Computed values

PBE+D3(BJ) predicts that NiPS3 (#12) (remark: not the ground state) has a lattice parameter along the a axis of 5.770 Å, a b lattice parameter of 9.985 Å, a cell length c of 6.461 Å, a ρ of 3.477 g/cm^3, an average nearest-neighbor distance ⟨dNN⟩ of 2.125 Å and a ∠(a, c) of the conventional cell of 107.5 deg. When NiPS3 (C2/m) is measured, a = 5.815, b = 10.087, c = 6.627 Å (monoclinic layered, powder XRD, on the paper's own axes).
PBE predicts that a (010) slab of M'-YTaO4 (#13) (11.1-Å-thick slab) has an E_vac − E_CBM of 3.44 eV.
SevenNet-0 (machine-learned potential) gives Li2F (P-3m1) a ΔHf of -1.82 eV/atom.
optB88-vdW predicts that an Al atom occupying a Sn lattice site in SnPtSe4 (#164) (1-in-4 replacement) has an electronic DOS in a window of about ±0.4 eV centered on the Fermi energy of 0.206 states/eV per atom.
rev-vdW-DF2 gives Sn4Ge4SSe5Te2 (#6) a ΔHf of -0.30 eV/atom.
MACE-MPA-0 (machine-learned potential) predicts that ordered Si2.5Ge0.5N4 (#166) has a cell volume per atom of 8.7 A^3/atom.
PET-MAD-S 1.6 (machine-learned potential) gives the (110) surface of alpha-Sn (Fd-3m) (9.4 Å film, hydrogen-capped) a surface formation energy with respect to the bulk and H2 molecules of 0.592 J/m^2.
PBE gives the (10-10) surface of CrGeTe2 (P-3m1) (14.4 Å film) a calculated bandgap energy of 0.00 eV.
PET-OMAD-S (machine-learned potential) predicts that a freestanding sheet of 2H-TaS2 (1L) (remark: doubtful: it includes the strain energy of another functional's geometry) has a ΔHf of -1.11 eV/atom.
LDA predicts that the (010) surface of SnSi2 (Imm2) (18.4 Å film, hydrogen-capped) has an E_vac − E_CBM of 4.11 eV.
PBEsol gives InGa3P2Sb2 (#8) a ρ of 5.147 g/cm^3, an average nearest-neighbor distance ⟨dNN⟩ of 2.456 Å, a lattice parameter along the a axis of 13.76 Å, a b lattice parameter of 4.164 Å, a cell length c of 7.193 Å and a ∠(a, c) of the conventional cell of 99.84 deg.
PBE gives LiBC5 (#38) a cell volume per atom of 9.3 A^3/atom.
MACE-MPA-0 (machine-learned potential) predicts that YSc2Al3N6 (#8) (remark: doubtful: the cell and its end members may not have kept one structure) has a mixing enthalpy with respect to C2/m YSc5N6 and C2/m YAl5N6 of 92.85 meV per atom.
r²SCAN0+D4 predicts that bixbyite In2O3 has a calculated widest DOS gap near the Fermi level EF of 3.656 eV and a calculated occupied-unoccupied gap of 3.656 eV. Experimentally, it has a band gap of 2.8 eV (cubic, direct).
r²SCAN+D3(BJ) gives a neutral Sb-site vacancy (next to 3 S and 3 Se) in ordered Sb2S1.5Se1.5 (#6) (40-site supercell, all Δμ = 0 relative to the elemental phases) an E_form of 2.68 eV.
r2SCAN predicts that a (0001) slab of Fe3Sn (#194) (6.4-Å-thick slab) has a max. atomic spin moment ms of 2.754 μ_B.
rev-vdW-DF2 gives a (11-20) slab of ordered Si0.5Ge0.5 (#156) (4.0-Å-thick slab passivated with hydrogen) a calculated smallest valence-to-conduction band gap at the same k-point of 2.196 eV.
PBEsol gives Li2H4O2BrCl (#11) an aggregate shear-wave velocity VS of 2.598 km/s and a Debye temperature from elastic wave velocities of 381.0 K.
RPBE gives a (110) slab of WGeSi (#107) (9.3-Å-thick slab) a vacuum work function of 4.44 eV.
rVV10 predicts that VTaC2 (R-3m) has an electronic DOS in a window of about ±0.4 eV centered on the Fermi energy of 0.435 states/eV per atom.
WC gives neutral Li in an interstitial position in Cu2O (#67) (+2.4% biaxial (110) strain, 24-atom supercell, O-rich conditions) (remark: doubtful: it includes the strain energy of another functional's geometry) an E_form of -0.15 eV.
PBE+D3(BJ) predicts that a freestanding sheet of BiSbS2I2 (#26) (2-layer) has a calculated smallest valence-to-conduction band gap at the same k-point of 1.663 eV.
HSE06@PBE predicts that a sheet of Bi2O2ClBr (P21/m) (2 layers) has an E_vac − E_CBM of 4.59 eV.
PBEsol gives NiAs-type PtPb a cell volume per atom of 21.8 A^3/atom. In experiments on it, the volume is 21.49 Å³/atom (diffraction).
SevenNet-0 (machine-learned potential) predicts that a (0001) slab of alpha-quartz BeF2 (#152) (8.7-Å-thick slab) has a surface formation energy of 0.78 J/m^2.
PBE predicts that a (100) slab of LiBeAs (#129) (11.3-Å-thick slab) has a surface formation energy of 0.57 J/m^2.
PBEsol predicts that a (100) slab of ordered PbSe0.6Te0.4 (#12) (12.7-Å-thick slab) has an average nearest-neighbor distance ⟨dNN⟩ of 2.906 Å, a film thickness measured between the outermost atomic centers of 11.19 Å and a minimum interatomic distance of 2.793 Å.
PBE+D3(BJ) gives a (11-20) slab of TlBiSeTe (#160) (8.7-Å-thick slab) (remark: doubtful: it includes the strain energy of another functional's geometry) a surface formation energy of 0.50 J/m^2.
PBEsol predicts that a (100) slab of collapsed tetragonal CaFe2As2 (#139) (7.9-Å-thick slab) (remark: doubtful) has a vacuum work function of 4.13 eV. In experiments on CaFe2As2 (122-type iron arsenide, I4/mmm), the work function is 2.7 eV ((001) face, photoemission spectroscopy).
r2SCAN predicts that defect chalcopyrite ZnAl2Se4 has a static dielectric constant of 8.3.
PBEsol predicts that a (10-10) slab of Ti2CrN3 (#164) (7.7-Å-thick slab) has an electronic DOS in a window of about ±0.2 eV centered on the Fermi energy of 0.433 states/eV per atom and a spin polarization around the Fermi energy of 11.96 %.
PBE gives NiPtGeSi (#31) (remark: doubtful: it includes the strain energy of another functional's geometry) a ΔHf of -0.47 eV/atom.